rock-salt MgS by PBEsol, Reuss's bound at 300 K, on the crystal relaxed again in that => bulk elastic modulus 74 GPa; vs measured: bulk modulus 78.9 GPa (powder, high-pressure equation of state)
cubic RbBH4 (F-43m) by r2SCAN, Reuss's bound at 300 K => bulk elastic modulus 10 GPa; vs measured: RbBH4 (Fm-3m): bulk modulus 14.5 GPa
NbIr (P4/mmm) by rVV10 => bulk elastic modulus 249 GPa; vs measured: bulk modulus 301 GPa (CuAu type)
PrAlO3 (R-3c) by PBE => bulk elastic modulus 184 GPa